Calculated properties

At the vdW-DF2 level, MnPd$_5$ (space group P$\bar{6}$2m, No. 189) (+2.25% shear strain between [1-100] and [11-20]) (remark: not the ground state) shows a net spin moment of 0.85 μB per atom. At the DFT-r2SCAN level, SnGe5P6 (space group Cm) shows an electronic DOS in a window of about ±0.4 eV centered on the Fermi energy of 0.050 states/eV per atom. At the DFT-PBEsol level, As$_3$Ga$_6$P$_2$Sb (space group P$\bar{4}$m2, No. 115) (+3% biaxial strain in the (001) plane) shows a calculated lowest direct band-gap energy E$_{dir}$ of 0.256 eV. According to B3PW91, Hg$_4$MgSTe$_4$ (space group I$\bar{4}$m2, No. 119) (+1.5% biaxial strain in the (001) plane, other dimensions held) has a calculated E$_g$ of 0.56 eV. At the DFT-PBEsol level, BrCoO$_6$Sr (space group P312, No. 149) (+0.5% uniaxial strain along [0001]) shows a frequency of the lowest Γ-point optical mode (negative values denote imaginary frequencies) of 122.3 cm^-1. According to DFT-r2SCAN, S$_3$SeSnZr (space group C2/m, No. 12) has a unit cell dimension a of 12.90 Å, a unit cell dimension b of 7.502 Å, a cell length c of 7.389 Å, a density ρ of 4.320 g/cm³, an average nearest-neighbor distance of 2.588 Å and an angle between the a and c axes of the conventional cell of 124.1 degrees. According to r2SCANh, K$_3$O$_4$V (space group I$\bar{4}$2m, No. 121) has a calculated lowest direct band-gap energy E$_{dir}$ of 5.054 eV. In the lab, AsIn (F-43m) shows a volume of 27.79 Å³/atom (diffraction). According to MS1, AsIn (space group P6$_3$/mmc, No. 194) has a cell volume per atom of 23.2 Å3/atom. According to DFT (LDA), AlLiS$_2$ (space group P$\bar{4}$m2, No. 115) has a calculated E$_g$ of 3.04 eV. At the MS-B86bl level, Pt3Sb (space group P63/mmc) shows an electronic DOS in a window of about ±0.2 eV centered on the Fermi energy of 0.735 states/eV per atom. At the r2SCAN+SOC level, P$_4$Ti$_3$ (space group Pnma, No. 62) shows a cell volume per atom of 16.3 Å3/atom. At the TM level, InAlPSb (space group Pm) shows a cell volume per atom of 26.8 Å3/atom. According to PET-OMAD-S (machine-learned potential), Cu$_2$S$_3$Ti (space group C2/m, No. 12) (remark: without LO-TO splitting) has a top zone-centre optical mode of 380 cm^-1. According to MACE-MPA-0 (machine-learned potential), Ni6Te3Se (space group R3) has a G$_{Hill}$ of 36.35 GPa, a modulus of elasticity (Hill average) of 95.39 GPa, a C11 of 139.0 GPa, a C12 of 70.43 GPa, a C13 of 50.05 GPa and a C33 of 143.6 GPa. According to r2SCAN+rVV10, AlNiPt$_2$ (space group P4/mmm, No. 123) has an electronic DOS in a window of about ±0.2 eV centered on the Fermi energy of 0.845 states/eV per atom and a mean carrier speed at the Fermi energy of 3.010 10⁵ m/s. According to DFT-PBEsol, ZrZnIn2 (space group P4/mmm) (remark: without LO-TO splitting) has a top zone-centre optical mode of 210 cm^-1. At the DFT-PBEsol level, Ag$_4$AlGaPd$_4$ (space group Cmmm, No. 65) shows an electronic DOS in a window of about ±0.4 eV centered on the Fermi energy of 0.274 states/eV per atom, a G$_{Hill}$ of 51.93 GPa, a modulus of elasticity (Hill average) of 139.5 GPa, a maximum zone-centre phonon frequency ω$_{max}$ of the modelled cell of 306.4 cm^-1, a Pd$_2$Ag$_2$Al–Pd$_2$Ag$_2$Ga mixing energy (I4/mmm endmembers as reference) of -0.818 meV atom⁻¹ and a polycrystalline Poisson's ratio ν (Hill average) of 0.343. According to PET-MAD-S 1.6+D3(BJ) (machine-learned potential), HNbSe$_2$ (space group R3m, No. 160) has a cell volume per atom of 16.6 Å3/atom. At the DFT-PBEsol level, Ba$_3$Cu$_2$O$_5$S$_2$Sc$_2$ (space group I4/mmm, No. 139) (-2.25% uniaxial strain along [001]) shows a frequency of the lowest Γ-point optical mode (negative values denote imaginary frequencies) of 39.20 cm^-1, an ε$_∞$ (isotropic average) of 6.088 and an orientationally averaged refractive index in the long-wavelength limit of 2.467. According to DFT-PBEsol, Ba$_2$CuPdSn$_6$ (space group Amm2, No. 38) has a K$_0$ of 60 GPa. At the DFT-HSE06 level, Al$_3$RuTi$_2$ (space group P3m1, No. 156) (remark: without LO-TO splitting) shows a top zone-centre optical mode of 357 cm^-1. According to DFT-HSE06, CdMg$_2$S$_4$Zn (space group Amm2, No. 38) has a calculated E$_g$ of 3.32 eV. At the DFT-HSE06 level, SbSc$_2$Sn (space group R$\bar{3}$m, No. 166) shows an electronic DOS in a window of about ±0.2 eV centered on the Fermi energy of 0.354 states/eV per atom, a mean carrier speed at the Fermi energy of 6.530 10⁵ m/s, a G$_{Hill}$ of 23.85 GPa, a modulus of elasticity (Hill average) of 63.94 GPa, a C11 of 90.49 GPa and a C12 of 45.44 GPa. At the DFT-PBEsol level, B3N2As (space group P3m1) (at 8 GPa) shows a cell volume per atom of 7.9 Å3/atom.